DFT-r2SCAN predicts that Au2Mn in I4/mmm has a modulus of elasticity in shear of 33 GPa and a Young's modulus of 92 GPa.
DFT-r2SCAN predicts that cassiterite (SnO2) has a heat of formation of -1.87 eV atom⁻¹. As measured, SnO2 (P42/mnm) has a formation enthalpy of -138.8 kcal/mol (rutile).
r2SCAN+rVV10 gives Sc2O2S in P6_3/mmc a calculated electronic band gap of 2.35 eV.
r2SCANh gives tetragonal Ruddlesden-Popper Hf2Sr3O7 in I4/mmm an atomic volume of 14.6 A^3/atom.
r2SCAN+U predicts that MoFeO5 in P-1 has a heat of formation of -1.52 eV atom⁻¹.
PBEsol+DMFT at 600 K, paramagnetic predicts that TaMnO3F in P2_1 (double counting: following, kelvin: 600) has a paramagnetic DMFT band gap of 3.0 eV, a largest long-lived local moment along one axis in paramagnetic DMFT of 4.9 μB and a largest instantaneous local magnetic moment along one axis from DMFT of 4.87 μB.
DFT-r2SCAN gives Rh2ULu in Fm-3m a calculated electronic band gap of 0.00 eV.
r2SCAN+U gives InAsF6 in R-3m a net magnetic moment μ of 0.00 μB per atom.
DFT-r2SCAN gives CsCl3 in P4/mmm an atomic volume of 40.8 A^3/atom.
DFT-r2SCAN predicts that AuCsS2 in P2/c has an optical dielectric constant calculated with r2SCAN of 4.19.
r2SCAN+D4 gives BiAgS2 in P-31m an atomic volume of 22.2 A^3/atom. When BiAgS2 (P-3m1) is measured, the volume is 22.79 Å³/atom (diffraction).
DFT-PBE gives Na4SiSe4 in P-42_1c a modulus of elasticity in shear of 8.3 GPa and a Young's modulus of 21 GPa.
r2SCAN+U predicts that MoMnO4 in I4_1/a has a heat of formation of -2.03 eV atom⁻¹. Measurements on MoMnO4 (C2/m) find a formation enthalpy of -284.8 kcal/mol (298 K, solution calorimetry).
r2SCAN+D4 predicts that PtBi4Br4 in C2/m has a mass per unit volume of 8.11 g/cc, a ΔE vs. competing phases of 72 meV atom⁻¹ and a DOS at the Fermi level of 0.10 per eV per atom.
r2SCAN+U predicts that MnBrCl in Pmn2_1 has a calculated minimum vertical gap between the valence and conduction bands of 3.69 eV.
DFT-HSE06 gives Li4Mo3O11 in C2 a calculated electronic band gap of 5.47 eV.
PBE0 predicts that Lu4B2O9 in P2_1/c has a calculated electronic band gap of 7.09 eV.
DFT-r2SCAN predicts that ZrY2CaO6 in R3 has an atomic volume of 14.0 A^3/atom.
r2SCAN+U predicts that CoCsO2 in C2/c has a heat of formation of -1.31 eV atom⁻¹.
r2SCAN with independent particles and HSE06's gap, where absorption reaches 1 per μm predicts that PdBr4 in P2/c (gap: HSE06, wavelength: 589, thickness: 500) (remark: by direct transitions alone, 0.29 eV above the indirect gap) has a photon energy at α = 1 × 10⁴ cm⁻¹ of 1.30 eV.
DFT-PBE gives HoAu4 in P21/m a B0 of 114 GPa.
DFT-r2SCAN gives MnCrF6 in I4/mmm a max. atomic moment of 3.22 μB, a μ_0M_s of 0.00 T and an energy of the lowest non-ferromagnetic order relative to the ferromagnetic state of -37 meV per magnetic atom.
DFT-r2SCAN predicts that Ag7O4 in R-3m has a mass per unit volume of 6.73 g/cc, a ΔE vs. competing phases of 89 meV atom⁻¹, a cohesive energy of the solid of 2.92 eV atom⁻¹ and a DOS at the Fermi level of 0.58 per eV per atom.
r2SCAN+rVV10 gives α-W2C in P-3m1 a net magnetic moment μ of 0.00 μB per atom.
r2SCAN+D4 predicts that SiAs2S5 in P-42_1m has a mass per unit volume of 2.57 g/cc and a ΔE vs. competing phases of 39 meV atom⁻¹.
DFT (LDA) predicts that PbPt4Rb in Cmmm has an atomic volume of 20.5 A^3/atom.
DFT-r2SCAN gives EuNb4S5 in P-6m2 a heat of formation of -1.20 eV atom⁻¹.
DFT-PBE predicts that Cu4Zr3Ge2 in P-62m has a calculated electronic band gap of 0.00 eV.
DFT-r2SCAN gives Ni5Y12Si2 in Imm2 a net magnetic moment μ of 0.03 μB per atom.
DFT-HSE06 predicts that GaAuHf in F-43m has a calculated minimum vertical gap between the valence and conduction bands of 1.30 eV and a mass per unit volume of 12.21 g/cc.
DFT-r2SCAN predicts that NbRuPd2 in P4/mmm has a B0 of 231 GPa.
r2SCAN+rVV10 gives NbBaNa3O5 in C2/m an atomic volume of 14.8 A^3/atom.